{"formula": "silicon dioxide", "sg": "#12", "measured": "SiO2 (α-quartz, P3121): band gap 8.9 eV", "xc": "DSH", "computed largest gap near EF [eV]": 11.21, "computed HOMO-LUMO energy gap ΔEHL [eV]": 11.21}
{"formula": "SrBiNO5", "sg": "P1", "case": "neutral O vacancy (site 6 of 6), 32-atom cell", "xc": "HSE06", "computed largest gap near EF [eV]": 3.502, "computed HOMO-LUMO energy gap ΔEHL [eV]": 3.502}
{"formula": "CdZnI₄", "sg": "#115", "case": "neutral I vacancy (V_{I}) (next to 2 Zn), calculated in a cell of 24 atoms", "xc": "r2SCAN+D4", "computed largest gap near EF [eV]": 1.534, "computed HOMO-LUMO energy gap ΔEHL [eV]": 0.000}
{"formula": "SiGe", "sg": "#186", "measured": "Si0.5Ge0.5 (alloy, amorphous): optical gap 1.43 eV (film, hydrogenated a-Si,Ge:H, about 50 at.% Ge, magnetron sputtered, Tauc plot)", "xc": "HSE06", "computed largest gap near EF [eV]": 0.834, "computed HOMO-LUMO energy gap ΔEHL [eV]": 0.834}
{"formula": "CdZn₃S₄", "sg": "#115", "case": "As at the S position (As_{S}) (next to 2 Cd and 2 Zn), 6.25% As doping", "measured": "Cd0.25Zn0.75S (alloy, P63mc): band gap 3.2 eV (film, optical absorption)", "xc": "HSE06", "computed largest gap near EF [eV]": 1.884, "computed HOMO-LUMO energy gap ΔEHL [eV]": 0.000}
{"formula": "In₅Ga₂P₂As₅", "sg": "#8", "xc": "HSE06", "computed largest gap near EF [eV]": 0.442, "computed HOMO-LUMO energy gap ΔEHL [eV]": 0.442}
{"formula": "Cd₃Zn₄O₇", "sg": "#8", "case": "Mn at the Zn position (Mn_{Zn}) (site 3 of 4), 1 out of 12", "xc": "r2SCANh", "remark": "doubtful", "computed largest gap near EF [eV]": 0.502, "computed HOMO-LUMO energy gap ΔEHL [eV]": 0.502}
{"formula": "Pb4F7I", "sg": "Cmcm", "case": "neutral F vacancy (11-fold site), 24-atom cell", "xc": "sX-LDA", "computed largest gap near EF [eV]": 2.186, "computed HOMO-LUMO energy gap ΔEHL [eV]": 0.564, "net spin magnetisation per cell [Bohr magnetons]": 1, "highest spin moment of any atom [Bohr magnetons]": 0.140}